crystal & symmetry & theory & calculated VBM–CBM gap [eV] & lab value \\
\hline
Ti8O13 & P-1 & hybrid DFT (HSE06) & 1.8 & - \\
Sc2ZrO5 & Cmcm & DD-RSH-CAM with spin-orbit coupling & 7.8 & - \\
GaInZnTe4 & I-4, no. 82 & hybrid DFT (HSE06) & 1.8 & - \\
stannite-type CZGS & - & hybrid DFT (HSE06) & 1.6 & band gap 2.25 eV (stannite, 300 K, direct) \\
copper aluminum telluride & I-42d, no. 122 & hybrid DFT (HSE06) & 2.3 & band gap 2.06 eV (chalcopyrite, 300 K) \\
PbLa2Ge2 & Cmmm, no. 65 & r2SCAN+rVV10 & 0.0 & - \\
CsPN2 & C2/c, no. 15 & hybrid DFT (HSE06) & 4.8 & - \\
AlCd2CuTe4 & I-42m, no. 121 & HSE06+D3 & 2.0 & - \\
In3Pt2Sc3 & Cmcm, no. 63 & DFT (r2SCAN) & 0.0 & - \\
Bi2CaTe4 & R-3m, no. 166 & vdW-DF3-opt2 & 0.6 & - \\
PtNa2Se2 & Cmc21, no. 36 & hybrid DFT (HSE06) & 1.8 & - \\
Bi2SiO5 & Cmc21 & hybrid DFT (HSE06) & 4.0 & - \\
Sn3BaO4 & R3m, no. 160 & hybrid DFT (HSE06) & 1.9 & - \\
ZrUC2 & R-3m, no. 166 & DFT (r2SCAN) & 0.0 & - \\
brownmillerite-type dicalcium aluminate & - & DD-RSH-CAM & 7.1 & - \\
paraelectric LN & R-3c, no. 167 & B3LYP & 4.2 & LiNbO3 (R3c): band gap 3.88 eV (UV absorption edge) \\
ZnBaGeSe4 & Ama2, no. 40 & DFT (r2SCAN) & 1.9 & band gap 2.46 eV (powder) \\
monoclinic ZrO2 & P21/c & an optimally tuned hybrid with spin-orbit coupling & 5.8 & band gap 5.5 eV \\
Ra4OF6 & P42/nmc, no. 137 & hybrid DFT (HSE06) & 4.2 & - \\
NbSeS & P-3m1 & r2SCAN+rVV10 & 0.0 & - \\
Na4SnO4 & P-1 & r2SCANh & 3.6 & - \\
GaAuTeSe & Cc, no. 9 & hybrid DFT (HSE06) & 1.9 & - \\
CeO & Fm-3m & DFT (r2SCAN) & 0.0 & - \\
double perovskite lanthanum magnesium titanate & - & DD-RSH-CAM with spin-orbit coupling & 6.2 & - \\
SnZr2O6 & P-31m, no. 162 & G0W0 with spin-orbit coupling & 4.4 & - \\
CeTh3O8 & R-3m & hybrid DFT (HSE06) & 3.7 & - \\
Ga3Ca2Ge & Pmm2, no. 25 & DFT (r2SCAN) & 0.0 & - \\
SnCdRb2O4 & I-4, no. 82 & DFT (r2SCAN) & 2.2 & - \\
K2TeO3 & P-3 & r2SCANh & 4.7 & - \\
Ta2SbO6F & Imma, no. 74 & G0W0 with spin-orbit coupling & 3.5 & - \\
HfSi2O6 & C2/c, no. 15 & hybrid DFT (HSE06) & 6.4 & - \\
Zn2MgTe3 & Cmc21, no. 36 & hybrid DFT (HSE06) & 2.7 & - \\